First-principles data

With HSE06@PBE, we obtain for tetragonal PbSiC2 (I-42d, #122) a calculated direct band gap of 2.195 eV.

Calculations on monoclinic Ge5Si11 (Pm, #6) with PBE+rVV10L yield a mh* (harmonic average over directions) of 0.168 m₀.

Calculations on tetragonal BaNi2GeSn (I4mm, #107) with DFT-PBE yield a calculated electronic band gap of 0.00 eV.

Calculations on Nd3V4Cd3 (I-4) with DFT-PBE yield a ΔEf of 0.29 eV atom⁻¹.

With HSE06@PBE, we obtain for orthorhombic NaO (Immm, #71) (-3.6% biaxial strain in the (010) plane) a calculated direct band gap of 4.025 eV.

With HSE06@PBE, we obtain for CaFCl (P63/mmc) a calculated electronic band gap of 7.17 eV.

With DFT-PBE, we obtain for Pb2NbRuO6 (P4/mmm) (remark: without LO-TO splitting) a maximum zone-center phonon frequency (no LO-TO splitting) of 692 cm⁻¹.

With DFT-PBEsol, we obtain for a freestanding sheet of ZrS3 an ionisation energy of 5.91 eV.

With DFT-PBEsol, we obtain for HfTa3 (Cmmm) (+1.5% uniaxial strain along [001]) a density of states within about 0.2 eV of the Fermi energy of 1.485 states/eV per atom, an E_strained − E_unstrained of 2.080 meV/atom and a uniaxial stress (tension positive) of 2.594 GPa.

With DFT-PBE, we obtain for hexagonal ScGaLu2O6 (P-6m2, #187) a calculated direct band gap of 2.970 eV.

Calculations on monoclinic Al2AgNaS4 (C2/m, #12) (at 1 GPa) with HSE06@PBE yield a calculated electronic band gap of 2.96 eV.

With DFT-PBEsol, we obtain for Cu2CdSnO4 (C2/m) a calculated direct band gap of 0.446 eV.

Calculations on orthorhombic MoW3Se8 (Imm2, #44) (+1% biaxial strain in the (001) plane, other dimensions held) with PBE+D3(BJ) yield a mh* (harmonic average over directions) of 0.885 m₀, an E_strained − E_unstrained of 1.566 meV/atom and an average in-plane normal stress (+ tensile, − compressive) of 1.345 GPa.

With MEAM (force field), we obtain for MnFeCo6 (P4/mmm) (remark: without LO-TO splitting) a maximum zone-center phonon frequency (no LO-TO splitting) of 274 cm⁻¹.

Calculations on rhombohedral In3Mn14Sr2 (R-3, #148) with DFT-PBE yield a calculated band gap on the k-point mesh, which may exceed the true gap (0 if below 0.1 eV) of 0.00 eV.

With optB88-vdW, we obtain for hexagonal Pt10LaNa (P6/mmm, #191) a density of states within about 0.4 eV of the Fermi energy of 0.672 states/eV per atom.

Calculations on KCrS2 (R-3m) with DFT-PBE yield a calculated electronic band gap of 1.20 eV.

With WC, we obtain for cubic perovskite CaHfO3 (Pm-3m) (at 4 GPa) (remark: doubtful) a mh* (harmonic average over directions) of 1.253 m₀.

With GFN1-xTB (tight binding), we obtain for WCo2Ni2Si7 (R3m) (+1% biaxial strain in the (0001) plane, other dimensions held) (remark: doubtful: it relaxed to a cell whose proportions differ from the given one's by over 8%) an E_strained − E_unstrained of 1.998 meV/atom and an average in-plane normal stress (+ tensile, − compressive) of 1.902 GPa.

Calculations on trigonal PbSnCaCl6 (P312, #149) (+1.2% biaxial strain in the (0001) plane) with DFT-PBEsol yield an average volume per atom of 29.2 A^3/atom.

With DFT-r2SCAN, we obtain for cubic Mn2LiTe4 (Fd-3m, #227) (spins ferromagnetic) a calculated electronic band gap of 0.00 eV.

With PET-OMat-S+D3(BJ) (machine-learned potential), we obtain for trigonal Si6GeSn5 (P3m1, #156) (remark: without LO-TO splitting) a maximum zone-center phonon frequency (no LO-TO splitting) of 432 cm⁻¹.

With DFT-r2SCAN, we obtain for cubic V3ZrN4 (Pm-3m, #221) an average volume per atom of 9.6 A^3/atom.

Calculations on rhombohedral AlGa2InO6 (R3, #146) with DFT-PBEsol yield a Hill shear modulus of 89.57 GPa, a VRH Young's modulus of 234.5 GPa, an elastic stiffness constant C11 of 363.0 GPa, an elastic stiffness constant C12 of 167.0 GPa and an elastic stiffness constant C13 of 120.6 GPa.

Calculations on Ca5Mn4O9 (Cm) with PBE+U yield a magnetization M of 0.00 μ_B/atom.

With DFT-PBE, we obtain for Nb2ZrN3 (P2/m) (remark: doubtful: it includes the strain energy of another functional's geometry) a ΔEf of -1.25 eV atom⁻¹.

Calculations on Ba3Cd2Sb4 (C2/m) (+2% uniaxial strain along [010]) with PET-OMat-S (machine-learned potential) yield an E_strained − E_unstrained of 1.511 meV/atom and a uniaxial stress (tension positive) of 0.693 GPa.

Calculations on rhombohedral InSbNi2O6 (R3, #146) (+2% biaxial strain in the (0001) plane) with DFT-r2SCAN yield a magnetization M of 0.00 μ_B/atom.

Calculations on tetragonal HfGeSi2O8 (I-4m2, #119) with DFT-PBEsol yield a calculated direct band gap of 1.254 eV.

Calculations on orthorhombic Cd3MgTe4 (Amm2, #38) with DFT-PBE yield an average volume per atom of 35.8 A^3/atom.

With PBE+U, we obtain for Cs3K3MnO4 (P63mc) an average volume per atom of 23.5 A^3/atom.

Calculations on rhombohedral NbLiO3 (R3, #146) (R3 order with 71% unlike pairs) with DFT-PBEsol yield an average volume per atom of 12.1 A^3/atom. In experiments on NbLiO3 (R3c), the volume is 10.63 Å³/atom (293 K, diffraction).